rVV10 run on TaNb2WS8 [Pmm2], P_S (next to 1 Nb and 2 Ta), on 1 of 16 sublattice sites finished: density of states within about 0.4 eV of the Fermi energy = 0.573 states/eV per atom
HISS run on Y2Pt9Ag [P4/mmm], neutral Pt vacancy (site 4 of 4), 24-atom cell finished: density of states within about 0.4 eV of the Fermi energy = 0.558 states/eV per atom
PET-OMat-S (machine-learned potential) run on V6RhNi [Pm-3] finished: Voigt–Reuss–Hill shear modulus = 90.14 GPa, Young's modulus E in the Hill approximation = 234.3 GPa, elastic tensor component C11 = 365.0 GPa, elastic tensor component C12 = 110.2 GPa, elastic tensor component C44 = 71.29 GPa, Poisson's ratio (Hill) = 0.300
HSE12 run on Mg2Zn3Al2(010) surface [C2/m], d_slab = 10.2 Å finished: density of states within about 0.2 eV of the Fermi energy = 0.352 states/eV per atom
PET-MAD-S 1.6 (machine-learned potential) run on ordered Cd0.75Hg0.25Se(010) surface [Pmn2_1], d_slab = 14.9 Å finished: E_surf = 0.25 J/m²
DFT-r2SCAN run on Mg2Rh5NiB2 [P4/mbm], neutral Mg_Ni, 40-atom simulation cell finished: density of states within about 0.4 eV of the Fermi energy = 0.432 states/eV per atom, spin polarization P close to the Fermi level = -17.05 %, total magnetic moment per cell = 3.646 μB, maximum atom-resolved spin moment = 0.965 μB
DFT-HSE06 run on LiZn2GaSe4 [I-42m], neutral Ga_Zn, supercell size: 40 atoms, reference: pure elements (remark: doubtful: it includes the strain energy of another functional's geometry) finished: energy of formation = 1.84 eV
DFT (LDA) run on Mg14CuBi [P-6m2], Al substituting for Mg (next to 12 Mg), 7.14% Al finished: density of states within about 0.4 eV of the Fermi energy = 0.405 states/eV per atom
SG4 run on Sr2N2F(010) surface [C2/c], d_slab = 8.4 Å (remark: doubtful: it includes the strain energy of another functional's geometry) finished: E_surf = 0.78 J/m²
DFT-PBEsol run on Ti3TaAl8 [Amm2], neutral V_Ti (site 2 of 3), supercell size: 36 atoms, reference: pure elements finished: energy of formation = 2.20 eV
DFT-PBEsol run on InAl3PAs3 [Pmm2], Zn substituting for In, 1 in 4 (remark: doubtful) finished: total magnetic moment per cell = 0.428 μB, maximum atom-resolved spin moment = 0.055 μB
TASK run on YbAl3B4O12 [R32] (remark: 4f levels left out) finished: calculated maximum gap around the Fermi energy = 7.667 eV, calculated energy separation between the highest filled and lowest empty states = 7.667 eV
PBEsol+DMFT run on Fe2CoGe [F-43m], Al_Co, on 1 of 8 sublattice sites finished: largest long-lived d-shell local moment in the paramagnetic state = 2.457 μB, maximum short-time (τ = 0) d-shell moment = 2.680 μB
MS1 run on β-niobium subcarbide [P-31m], Hf_Nb, on 1 of 18 sublattice sites (remark: doubtful: it includes the strain energy of another functional's geometry) finished: substitutional energy = 0.00 eV
DFT-r2SCAN run on Sc2AsSe, slab model of the (11-20) surface, t_film ≈ 10 Å, surface ∥ parent {110}_cubic finished: workfunction = 3.32 eV
N12 run on NdP5(001) surface [P2_1/m], d_slab = 10.4 Å finished: spin polarization P close to the Fermi level = 63.99 %, maximum atom-resolved spin moment = 3.211 μB
EAM (force field) run on Ag2CuAl2 [R-3m], (10-11) surface, 9.9 Å film (remark: doubtful: the cells may differ in a second way, such as a distortion that only some of them made, so their differences needn't come from the stated change) finished: E_surf = 1.18 J/m²
DFT-HSE06 run on Pd5AuIn6 [P2/m], neutral V_Pd (site 2 of 3), 24-atom simulation cell finished: density of states within about 0.4 eV of the Fermi energy = 0.273 states/eV per atom
DFT-PBEsol run on Li2CdSiSe2STe [Cm] finished: volume per atom = 23.9 A^3/atom
DFT-PBEsol run on NaF3(11-20) surface [R-3m], d_slab = 3.7 Å finished: ionization potential (IP) = 8.45 eV
DFT-HSE06 run on MgPtPdAg [Pmmm], neutral Mg_Pt, 32-atom simulation cell finished: density of states within about 0.4 eV of the Fermi energy = 0.233 states/eV per atom
r²SCAN+D3(BJ)-ATM run on YZnPS [R-3m] finished: ΔH_f = -1.41 eV atom⁻¹
MS-B86bl run on ordered TaW0.5Mo0.5N2 [P2/m], Bi_Ta (site 2 of 2), on 1 of 8 sublattice sites (remark: doubtful: it includes the strain energy of another functional's geometry) finished: substitutional energy = 6.97 eV
DFT-r2SCAN run on ordered Na0.5Li0.5BeAs(11-20) surface [P-3m1], d_slab = 7.6 Å finished: EA = 2.92 eV
mBEEF run on CrIr3(111) surface [Pm-3m], d_slab = 6.5 Å (remark: doubtful) finished: workfunction = 5.25 eV
DFT-HSE06 run on Rb8K4As3P [Imm2] finished: calculated band gap = 0.51 eV
DFT-HSE06 run on ZnGa2S2Te2 [P1] finished: hole effective mass m_h* harmonically averaged over directions = 0.581 m₀
DFT-r2SCAN run on Ga3Al2BAs6 [C2], Si_B, dopant: Si, 16.7% finished: calculated maximum gap around the Fermi energy = 1.353 eV, calculated energy separation between the highest filled and lowest empty states = 0.000 eV
DFT-r2SCAN run on L12 TaRh3 [Pm-3m], Nb substituting for Rh, 1 in 24 finished: density of states within about 0.4 eV of the Fermi energy = 0.591 states/eV per atom
DD-RSH-CAM run on RbK2IrH6 [Fm-3m], neutral V_H, 30-atom simulation cell finished: calculated maximum gap around the Fermi energy = 2.514 eV, calculated energy separation between the highest filled and lowest empty states = 2.514 eV, total magnetic moment per cell = 1 μB, maximum atom-resolved spin moment = 0.386 μB
DFT (LDA) run on open-framework Si (Si24) [Cmcm], Bi substituting for Si (site 1 of 3), 1 in 60 finished: calculated maximum gap around the Fermi energy = 0.251 eV, calculated energy separation between the highest filled and lowest empty states = 0.000 eV [measured: undoped Si (Cmcm): band gap 1.29 eV (powder, optical absorption edge)]
DFT-r2SCAN run on CaScAsO [Pmma], P_O, on 1 of 8 sublattice sites finished: unit-cell parameter a = 6.143 Å, lattice parameter b = 4.086 Å, cell length c = 6.764 Å, average nearest-neighbor distance at the 4-coordinate dopant site = 2.543 Å, relative change in volume per atom = 2.904 %